PBE+D3(BJ) run on TaWMo2Se8 (P3m1), neutral Se vacancy (site 6 of 8), 36-atom cell finished: mean radial displacement of the defect's first coordination shell (positive outward) = 0.007 Å, maximum atomic displacement in the host lattice = 0.081 Å
DFT (PBEsol) run on GaAlSb2 (R3m), (11-20) surface, 4.3-Å-thick slab finished: surface energy γ = 0.50 J/m²
DFT (PBEsol) run on orthorhombic lutetium chromite, (100) surface, 8.2-Å-thick slab (remark: not the ground state) finished: maximum spin magnetic moment on a single atom = 2.267 μ_B
PET-MAD-S 1.6 (machine-learned potential) run on Mo7W (Im-3m), Au substituting for W, on 1 of 4 sublattice sites finished: substitutional energy = 1.33 eV
DFT (PBEsol) run on RuRh2Co2 (I4/mmm), (110) surface, 7.5-Å-thick slab finished: DOS within ~0.2 eV of EF = 1.397 states/eV per atom, spin polarization near EF = -23.72 %, maximum spin magnetic moment on a single atom = 1.883 μ_B
r2SCAN meta-GGA run on epsilon-iron monosilicide, (001) surface, 11.1-Å-thick slab (remark: doubtful: it includes the strain energy of another functional's geometry) finished: surface energy γ = 2.71 J/m²
DFT (PBEsol) run on TiNb2CN2 (Imm2), (010) surface, 6.5-Å-thick slab finished: mean nearest-neighbour (NN) spacing = 2.096 Å, vertical distance between the film's topmost and bottommost nuclei = 4.559 Å, minimum interatomic distance = 2.014 Å
r2SCAN meta-GGA run on cubic MnZrF6 (Fm-3m) finished: unit-cell parameter a = 8.235 Å [experiment: a = 8.177 Å (300 K, powder X-ray diffraction)]
DFT (PBE) run on tin antimonide (SnSb) (I-4m2), (100) surface, 14.9-Å-thick slab finished: calculated E_gap = 0.00 eV [experiment: bulk SnSb (phase not stated): band gap 0 eV (a metal, no gap)]
DFT (PBEsol) run on RuCo2NiSi8 (P4/mmm), Ga substituting for Co, on 1 of 4 sublattice sites finished: substitutional energy = 2.37 eV
DFT (PBE) run on columbium carbide (NbC) (F-43m), (110) surface, 6.8-Å-thick slab finished: DOS within ~0.2 eV of EF = 0.320 states/eV per atom
r2SCAN meta-GGA run on SnGeSeTe (R3m), Sb substituting for Te, 1 in 7 (remark: doubtful: it includes the strain energy of another functional's geometry) finished: substitutional energy = 0.89 eV
DFT (PBE) run on TiNi3As4 (P-3m1), Hf substituting for Ti, on 1 of 4 sublattice sites finished: DOS within ~0.4 eV of EF = 0.502 states/eV per atom
r2SCAN meta-GGA run on In3Al2As5 (R3m) finished: unit-cell parameter a = 4.194 Å, lattice parameter c = 51.52 Å
DFT (PBEsol) run on Au3AsS3 (R3c) finished: unit-cell parameter a = 10.55 Å, lattice parameter c = 8.975 Å
DFT (PBE) run on Al2Cu (Immm), (110) surface, 11.3 Å film finished: mean nearest-neighbour (NN) spacing = 2.670 Å, vertical distance between the film's topmost and bottommost nuclei = 9.104 Å, minimum interatomic distance = 2.633 Å
DFT (PBE) run on Co2Ag (P-3m1), Au substituting for Co, with 12.5% gold finished: DOS within ~0.4 eV of EF = 0.971 states/eV per atom, spin polarization near EF = -66.20 %, net magnetic moment of the simulation cell (spin only) = 11.88 μ_B, maximum spin magnetic moment on a single atom = 1.759 μ_B
rev-vdW-DF2 run on Hf3ZrS8 (P2/m), 2D sheet, 2-layer-thick film finished: IP = 6.60 eV
r2SCAN meta-GGA run on plumbous fluoride (PbF2) (P4_12_12), (001) surface, 10.0-Å-thick slab finished: conduction band minimum below the vacuum level = 2.19 eV
DFT (PBEsol) run on ThAu (Cmcm), Zr substituting for Th, on 1 of 12 sublattice sites finished: substitutional energy = 0.41 eV
DFT (PBE) run on zirconium(IV) oxide (ZrO2) (Pca2_1), (100) surface, 8.0-Å-thick slab finished: conduction band minimum below the vacuum level = 3.39 eV [experiment: ZrO2 (phase not stated): electron affinity 2.5 eV]
DFT (PBEsol) run on AuSn2 (Pbca), Ga substituting for Sn (site 1 of 2), 1 in 16 finished: unit-cell parameter a = 6.885 Å, b-axis length = 7.023 Å, lattice parameter c = 11.76 Å, average distance from the dopant site to its 4 nearest neighbors = 2.702 Å, relative change in volume per atom = -1.326 %
HSE06@PBE run on lanthanum lutetium oxide (LaLuO3) (P3m1), (11-20) surface, 7.5-Å-thick slab finished: conduction band minimum below the vacuum level = 1.13 eV
HSE06@PBE run on AuGaO3 (Cc) finished: calculated E_gap = 2.68 eV
PET-OMat-S (machine-learned potential) run on NaI (Fm-3m) finished: V/N = 34.9 Å³ per atom [experiment: volume 33.90 Å³/atom (diffraction)]
DFT-LDA run on NbMo3S5Se3 (P3m1), neutral missing Se atom (site 1 of 3), vs. pure elements, 36 atoms/cell (remark: doubtful: it includes the strain energy of another functional's geometry) finished: defect formation enthalpy ΔHf = 3.04 eV
DFT (PBE) run on zinc tin trioxide (ZnSnO3) (C2/m), (100) surface, 6.3-Å-thick slab finished: IP = 6.22 eV
DFT (PBEsol) run on Mg3ZnO4 (Pm-3m) finished: volumetric mass density = 4.433 g/cm³, mean nearest-neighbour (NN) spacing = 2.116 Å, average distance d_avg from Zn to the 6 nearest atoms = 2.116 Å, average distance d_avg from Mg to the 6 nearest atoms = 2.116 Å
DFT (PBE) run on Si6GeC5 (P31m), neutral Si-on-C antisite defect (site 2 of 2), vs. pure elements, 36 atoms/cell finished: defect formation enthalpy ΔHf = 1.83 eV
r2SCAN meta-GGA run on Sc2InGaO6 (R3), Cd substituting for Ga, 1 in 4 finished: unit-cell parameter a = 5.342 Å, lattice parameter c = 14.32 Å, average distance from the dopant site to its 6 nearest neighbors = 2.245 Å, relative change in volume per atom = 2.405 %
DFT (PBE) run on Ti4Ni4PtGeSi2 (Pm) finished: average distance d_avg from Ge to the 9 nearest atoms = 2.553 Å, average distance d_avg from Pt to the 9 nearest atoms = 2.580 Å
revPBE run on IrCoNiSi6 (Imm2), neutral Co-on-Ir antisite defect, vs. pure elements, 36 atoms/cell (remark: doubtful: it includes the strain energy of another functional's geometry) finished: defect formation enthalpy ΔHf = -0.05 eV